Calculated properties

1. In3AsSe3 [Cmc21]: r2SCAN+rVV10 m*_DOS,e 0.13 m_e, electron effective mass in the lightest direction 0.12 m_e, electron effective mass in the heaviest direction 0.17 m_e, interband spacing to the next-higher band at the electron band edge 1.07 eV, hole density-of-states effective mass 0.85 m_e, smallest principal effective mass of holes 0.22 m_e
2. Rb3BaSbTe [P-6m2], element: Ba: r2SCAN+rVV10, harmonic square root of the one-axis MSD of barium atoms at 298 K from vdW-corrected r²SCAN 0.177 angstrom
3. Be2 Br6 Mg1 [C2/m]: rev-vdW-DF2 mass per unit volume 3.91 g/cm³, formation energy ΔEcp relative to the most competing phases 63 meV per atom
4. LiAlCl4 [I-4]: r2SCAN+rVV10 lowest zone-center optical phonon frequency 70 1/cm, frequency of the highest optical mode at the Γ point (LO–TO splitting included) 525 1/cm, average frequency of the IR-active modes 166 1/cm
5. Ge1 I4 Tl2 [Pbam]: r2SCAN+rVV10 mass per unit volume 6.02 g/cm³, atomisation energy per atom 2.60 eV per atom
6. Ba1 Bi1 Pt1 [P6_3/mmc]: PBEsol formation energy -0.72 eV per atom
7. Cs2 Se4 Ti1 Zn1 [I-4]: r2SCAN+rVV10 net magnetization 0.00 μB per atom
8. Cu1 Na1 P1 [P-6m2]: a learned potential, on a structure that the potential relaxed and DFT didn't V_MLIP (MLIP-relaxed geometry, not DFT-relaxed) 18.41 Å³/atom, ΔEf with both energy and relaxation from an ML potential instead of DFT -0.211 eV per atom, ΔE_MLIP vs. competing phases (MLIP-relaxed, not DFT-relaxed) 151 meV per atom
9. claudetite II (As2O3) [P2_1/c]: HSE06+D3 cell volume per atom 15.9 Å³/atom [experiment: volume = 16.25 Å³/atom (100 K, diffraction)]
10. Ge1 In2 Li2 Se6 [Cc]: r2SCAN+rVV10 net magnetization 0.00 μB per atom
11. Ge2 Pt2 Sr1 [I4/mmm]: r²SCAN mass per unit volume 10.30 g/cm³, formation energy ΔEcp relative to the most competing phases 68 meV per atom, atomisation energy per atom 4.97 eV per atom, N(EF) 0.49 per eV per atom
12. As1 H1 Na1 Rb1 [P3m1]: r2SCAN+rVV10 formation energy -0.45 eV per atom